Computed values

Compound & Space group & Case & Functional & Remark & Result & lab value \\
\hline
BaCoCuP$_2$ & I$\bar{4}$m2 & - & GGA-PBEsol & - & bulk modulus K 82 GPa & - \\
CrCo2In & Fm-3m & on the lattice of TiCo2In & PBEsol+SOC & - & computed band gap 0.00 eV & - \\
Fe$_2$Co$_3$ & I4/mmm & - & GGA-PBEsol & - & DOS within ~0.2 eV of E$_F$ 0.737 states/eV per atom; spin polarisation in the vicinity of the Fermi level -62.36 %; highest spin moment of any atom 2.635 Bohr magnetons & - \\
KPt$_2$Se$_3$ & R$\bar{3}$m & lattice fixed to that of RbPt$_2$Se$_3$ & r2SCAN meta-GGA & - & lowest Γ-point phonon frequency excluding acoustic modes (imaginary reported as negative) 47.27 cm⁻¹ & - \\
ordered CdSe$_{0.75}$Te$_{0.25}$ & Pmm2 & - & r2SCAN meta-GGA & without LO-TO splitting & ω$_{max}$(Γ) 183 cm⁻¹ & - \\
Hf3Zr & Pmm2 & - & HSE06 hybrid DFT & doubtful: it includes the strain energy of another functional's geometry & ΔE$_f$ 0.00 eV per atom & - \\
tetragonal Fe2B & I4/mcm & at 4 GPa & DFT-LDA & - & DOS within ~0.2 eV of E$_F$ 0.742 states/eV per atom; spin polarisation in the vicinity of the Fermi level -25.68 %; highest spin moment of any atom 2.029 Bohr magnetons & Fe2B (tetragonal CuAl2-type, I4/mcm) at ambient pressure: ordered moment 1.9 μB (for Fe) \\
Ba$_2$CuAgCd$_2$S$_5$ & Cm & +0.75% isotropic strain within the (001) plane & HSE06 hybrid DFT & - & computed band gap 2.00 eV & - \\
RbCO$_3$ & R$\bar{3}$c & -3.6% isotropic strain within the (11$\bar{2}$0) plane & DFT-LDA & - & lowest Γ-point phonon frequency excluding acoustic modes (imaginary reported as negative) -52.02 cm⁻¹ & - \\
Sn$_3$Se$_2$I$_2$ & C2/m & lattice fixed to that of Sn$_3$S$_2$I$_2$ & rev-vdW-DF2 & - & computed band gap 0.46 eV & - \\
InGa$_5$BAs$_7$ & R3m & - & PET-OMAD-S+D3(BJ) (machine-learned potential) & - & bulk modulus K 73 GPa & - \\
PtAgCu$_6$ & P4/mmm & - & EAM (force field) & - & lowest Γ-point phonon frequency excluding acoustic modes (imaginary reported as negative) 78.60 cm⁻¹ & - \\
Mg$_2$NiAl$_3$ & P6$_3$/mmc & - & GGA-PBEsol & - & mean atomic volume 16.1 Å3/atom & - \\
vanadium disulfide & R$\bar{3}$m & -0.8% isotropic strain within the (0001) plane & LDA (VWN) & - & DOS within ~0.2 eV of E$_F$ 0.716 states/eV per atom; ⟨v$_F$⟩ 3.150 10⁵ m/s; highest spin moment of any atom 0.000 Bohr magnetons & - \\
Cu2CdSiTe3S & Cm & - & GGA-PBEsol & - & mean atomic volume 24.9 Å3/atom & - \\
Nb$_2$Pd & Fmmm & -0.5% isotropic strain within the (100) plane & GGA-PBEsol & without LO-TO splitting & ω$_{max}$(Γ) 237 cm⁻¹ & - \\